[HSE06] wz-Ga₀.₇₅Sc₀.₂₅N with a cation-site La concentration of 4.17%, unstressed, disorder represented by a single Ga₃₄Sc₁₂La₂N₄₈ quasirandom cell (remark: not checked against measurements): lattice constant a = 3.309 Å, lattice constant c = 5.232 Å
[LDA] zinc blende Al0.83Sc0.17N with Gd on 12.5% of the cation sites, stress-free, one quasi-random Al34Sc8Gd6N48 cell (remark: not checked against measurements): lattice constant a = 4.529 Å
[r2SCAN+rVV10] layered hexagonal (held flat) ZnO with Ca on 25% of the cation sites, stress-free, one quasi-random Zn36Ca12O48 cell (remark: not checked against measurements): lattice constant a = 3.534 Å, lattice constant c = 4.553 Å
[r2SCAN] LaAuAl (Pnma), axes b < c < a: lattice constant a = 7.738 Å, lattice constant b = 4.671 Å, lattice constant c = 7.688 Å
[PBEsol] layered hexagonal AlN doped with 16.7 cat% B, held flat, εxx = εyy = 0% referred to the wurtzite phase's (0001) plane, one SQS realization, Al₄₀B₈N₄₈ (remark: not checked against measurements): lattice constant a = 3.025 Å, lattice constant c = 4.759 Å
[HSE06] orthorhombic Pca2_1 HfO₂ with La and Ce on 12.5% and 6.25% of the cation sites and compensating V_O on 3.12% of the O sites, unstressed, disorder represented by a single Hf₂₆La₄Ce₂O₆₂ quasirandom cell (remark: not checked against measurements; the polar phase is strongly distorted): lattice constant a = 5.282 Å, lattice constant b = 5.161 Å, lattice constant c = 5.166 Å
[PBEsol] (Zn, Zr)-codoped w-AlN with Zn on 4.17% and Zr on 4.17% of cation sites, unstressed, disorder represented by a single Al₄₄Zn₂Zr₂N₄₈ quasirandom cell (remark: not checked against measurements): lattice constant a = 3.141 Å, lattice constant c = 5.004 Å
[LDA] perovskite SrTiO3 with 3 Ba for Sr in 4 formula units, lowest arrangement found, (001) film clamped to the lattice of LaNiO3, space group P4mm, pseudocubic axes a ≤ b (remark: not checked against measurements; for one orientation of the dopants): lattice constant a = 3.759 Å, lattice constant b = 3.759 Å, lattice constant c = 4.228 Å, volume per formula unit = 59.73 Å³, mean bond angle at the anions that join octahedra = 169.3 degrees
[r2SCAN+rVV10] rutile TiO2 with 4 Sn for Ti in 8 formula units, one quasi-random cell, stress-free, space group Cm, the ideal rutile cell's axes a ≤ b (remark: not checked against measurements): lattice constant a = 4.675 Å, lattice constant b = 4.675 Å, lattice constant c = 3.079 Å, volume per formula unit = 33.64 Å³, largest deviation of a cell angle from 90° = 0.3 degrees
[r2SCAN] AuCu3-type YIn₃ (Pm3̄m, no. 221): lattice constant a = 4.616 Å [experimental value: a = 4.6 Å (diffraction)]
[LDA] Al₀.₇₅Sc₀.₂₅N in the flat-layer P6_3/mmc-type hexagonal structure (planarity imposed), cation sites 18.8% occupied by Hf and 6.25% vacant for charge neutrality, unstressed, disorder represented by a single Al₂₄Sc₁₂Hf₉N₄₈ quasirandom cell (remark: not checked against measurements): lattice constant a = 3.464 Å, lattice constant c = 4.325 Å
[r2SCAN+rVV10] perovskite polymorph of CaHfO₃, (111) layer biaxially strained by -2%, P21/c space group, pseudocubic axes a, b, c sorted from shortest to longest (remark: not checked against measurements): lattice constant a = 3.921 Å, lattice constant b = 3.968 Å, lattice constant c = 3.968 Å, volume per formula unit = 61.67 Å³, mean bond angle at the anions that join octahedra = 145.4 degrees, largest deviation of a cell angle from 90° = 2.0 degrees
[PBEsol] wurtzite AlN with Sc on 27.1% of the cation sites, (0001) film at 0% biaxial strain, one quasi-random Al35Sc13N48 cell (remark: not checked against measurements): lattice constant a = 3.235 Å, lattice constant c = 4.997 Å
[r2SCAN+rVV10] wz-Ga₀.₇₅Sc₀.₂₅N with a cation-site B concentration of 12.5%, unstressed, disorder represented by a single Ga₃₀Sc₁₂B₆N₄₈ quasirandom cell (remark: not checked against measurements): lattice constant a = 3.233 Å, lattice constant c = 5.014 Å
[r2SCAN] planar-constrained layered hexagonal phase of GaN with 4.17% of the cations replaced by Mg and 4.17% of the anions by O, unstressed, disorder represented by a single Ga₄₆Mg₂N₄₆O₂ quasirandom cell (remark: not checked against measurements): lattice constant a = 3.311 Å, lattice constant c = 4.723 Å
[LDA] layered hexagonal (held flat) Al0.75Sc0.25N with Y on 16.7% of the cation sites, clamped to the wurtzite phase's (0001) plane at -2% biaxial strain, one quasi-random Al28Sc12Y8N48 cell (remark: not checked against measurements): lattice constant a = 3.268 Å, lattice constant c = 4.571 Å
[r2SCAN] wurtzite GaN with Hf on 12.5% of the cation sites and compensating vacancies on 4.17% of the cation sites, stress-free, one quasi-random Ga40Hf6N48 cell (remark: not checked against measurements): lattice constant a = 3.244 Å, lattice constant c = 5.170 Å
[r2SCAN] zinc blende Al0.75Sc0.25N with Be on 4.17% of the cation sites and O on 4.17% of the anion sites, stress-free, one quasi-random Al34Sc12Be2N46O2 cell (remark: not checked against measurements): lattice constant a = 4.484 Å
[LDA] wz-ZnO with a cation-site Mg concentration of 41.7%, unstressed, disorder represented by a single Zn₂₈Mg₂₀O₄₈ quasirandom cell (remark: not checked against measurements): lattice constant a = 3.210 Å, lattice constant c = 5.105 Å
[PBEsol] anatase polymorph of TiO₂ with substitution of 1 Ti by In and 1 O by Cl in every 8 formula units, lowest-energy arrangement identified, unstressed, Cm, a ≤ b in the ideal anatase setting (remark: not checked against measurements; functionals give different forms of the anatase cell; its symmetry isn't settled): lattice constant a = 3.722 Å, lattice constant b = 4.411 Å, lattice constant c = 9.351 Å, volume per formula unit = 38.38 Å³, largest deviation of a cell angle from 90° = 0.8 degrees
[LDA] Sc,P-codoped polar orthorhombic HfO₂ (Pca2₁) with 9.38% Sc and 9.38% P on the cation sites, unstressed, disorder represented by a single Hf₂₆Sc₃P₃O₆₄ quasirandom cell (remark: not checked against measurements): lattice constant a = 5.201 Å, lattice constant b = 4.957 Å, lattice constant c = 5.008 Å
[r2SCAN+rVV10] 180° domain boundary on (101̄0) in wurtzite Al₀.₅₇₄Zn₀.₂₁₃Ti₀.₂₁₃N, inversion domain boundary of zigzag IDB* type, one randomly generated alloy arrangement with 216 sites: lattice constant a (of a single domain) = 3.179 Å, lattice constant c (of a single domain) = 5.039 Å
[LDA] wurtzite GaN with germanium substituted on 6.25% of cation sites and a compensating cation-vacancy concentration of 2.08% of cation sites, unstressed, disorder represented by a single Ga₄₄Ge₃N₄₈ quasirandom cell (remark: not checked against measurements): lattice constant a = 3.151 Å, lattice constant c = 5.137 Å
[r2SCAN] wurtzite AlN with B on 8.33% of the cation sites, stress-free, one quasi-random Al44B4N48 cell (remark: not checked against measurements): lattice constant a = 3.065 Å, lattice constant c = 4.913 Å